WMoS₄, free-standing 2D crystal, +2% in-plane biaxial strain by GGA-PBE => cell parameter a 3.249 Å, unit-cell edge length b 5.629 Å, thickness between the outermost atoms 3.094 Å
BaTiO3 (Amm2), under +0.5% of biaxial strain in the (001) plane by GGA-PBE => cell parameter a 4.002 Å, unit-cell edge length b 5.837 Å, unit cell dimension c 5.845 Å; vs observed: BaTiO3 (Amm2): a = 3.986, b = 5.674, c = 5.69 Å (diffraction, on the paper's own axes)